First-principles data

At the HSE level, a neutral Se-on-Na antisite (site 1 of 4) in Na4MgSi2Se6 (C2) (26-atom cell) shows a calculated largest gap near E_F of 0.947 eV, a calculated E_gap (HOMO-LUMO) of 0.744 eV, a cell spin magnetic moment of 1 μ_B and a largest on-site spin moment of 0.434 μ_B. Measurements on undoped Na4MgSi2Se6 (C2) find a band gap of 2.85 eV (UV-vis-NIR diffuse reflectance).